First-principles data

HISS run on Li4OBrI (I4mm, no. 107) finished: computed band-gap energy = 5.8 eV
PBEsol run on Cs2P2SO5 (Imm2, no. 44), ε_biax = -2% in the (001) plane finished: computed band-gap energy = 4.1 eV
HSE06 run on CaRb2Cl2Br2 (I4/mmm, no. 139) finished: electron effective mass m* = 0.40 m_e
r2SCAN run on PdRb2S2 (Immm, no. 71), uniaxial strain ε = -0.5% along [100] finished: E(ε) − E(0) = 0.191 meV per atom, uniaxial stress σ (positive in tension) = -0.464 GPa
GFN1-xTB (tight binding) run on ordered Ga0.2Al0.8P (Imm2, no. 44) (remark: without LO-TO splitting) finished: highest Γ-point phonon frequency = 401 cm-1
HISS run on Sc2Al3Ge (R-3m) finished: minimum optical phonon frequency ω_min at the Γ point (imaginary modes negative) = 120.4 cm-1
MACE-MPA-0 (machine-learned potential) run on Al4NiLaGe2 (R-3m, no. 166), ε_biax = +2% in the (0001) plane finished: E(ε) − E(0) = 6.141 meV per atom, mean in-plane stress σ∥ (positive = tensile) = 2.455 GPa
r2SCAN run on ordered CuSn0.5Ge0.5Te2 (Fmm2, no. 42), at the lattice parameters of Na2SnGeTe4 finished: minimum optical phonon frequency ω_min at the Γ point (imaginary modes negative) = -80.66 cm-1
HSE06 run on Ti2Ru3Al (P4/mmm), +2.4% biaxial strain in the (001) plane finished: minimum optical phonon frequency ω_min at the Γ point (imaginary modes negative) = 112.9 cm-1
r²SCAN+rVV10 run on Ge2Se (Cmcm, no. 63), external pressure of 2 GPa (remark: without LO-TO splitting) finished: highest Γ-point phonon frequency = 315 cm-1
GAM run on Be2CdZnS4 (P3m1) finished: atomic volume = 19 Å3/atom
PBEsol run on AlPt2CdBa (I-4m2, no. 119) (remark: doubtful: it relaxed to a cell whose proportions differ from the given one's by over 8%) finished: minimum optical phonon frequency ω_min at the Γ point (imaginary modes negative) = 63.52 cm-1
PBEsol run on PtAuCaGe2 (I-4m2, no. 119) finished: density = 9.888 g/cm^3, average nearest-neighbour interatomic distance = 2.674 Å, lattice parameter along the a axis = 4.402 Å, c = 10.01 Å, mean Au-site bond distance (CN = 4) = 2.536 Å
HSE06 run on Sn2PtNi (P-3m1, no. 164) finished: atomic volume = 19 Å3/atom
MACE-MPA-0 (machine-learned potential) run on ScLuLa6O2 (Fm-3m, no. 225), ε_biax = -0.5% in the (001) plane finished: E(ε) − E(0) = 0.343 meV per atom, mean in-plane stress σ∥ (positive = tensile) = -0.402 GPa
M06-SX run on RhPdYMg (F-43m, no. 216), at the lattice parameters of MgYPdAu finished: computed band-gap energy = 0.0 eV
RS-DDH run on GaInZn4O7 (P63/mmc, no. 194), uniaxial strain ε = +1% along [1-100] finished: computed band-gap energy = 3.4 eV; vs measured: GaInZn4O7 (amorphous): optical gap 2.85 eV (298 K, nominal target composition, film Zn content differs, Tauc plot)
PBEsol run on NaIBr2 (C2/m, no. 12) finished: atomic volume = 37 Å3/atom
PET-OMAD-S (machine-learned potential) run on Ag3Cs3Sb2 (R-3m, no. 166) finished: atomic volume = 36 Å3/atom
HSEsol run on ordered Mg0.4Cd0.2Zn0.4Te (I-4m2, no. 119) finished: electron effective mass m* = 0.14 m_e
r²SCAN+rVV10 run on SnGe3Se2STe (Pm) finished: Se–neighbour distance averaged over the 3 closest atoms = 2.574 Å, S–neighbour distance averaged over the 3 closest atoms = 2.534 Å
r²SCAN+D3(BJ) run on Sr2BaO3 (Cmcm, no. 63) finished: highest Gamma-point phonon wavenumber of the calculated cell = 472.7 cm-1, mixing enthalpy with respect to P63/mmc BaO and P63/mmc SrO = 18.88 meV per atom
HSE06 run on Zn2Sc (P-3m1, no. 164) finished: heat of formation = -0.3 eV/atom
rSCAN run on fluorite CdF2 (Fm-3m, no. 225) finished: atomic volume = 13 Å3/atom; vs measured: volume 13.03 Å³/atom (diffraction)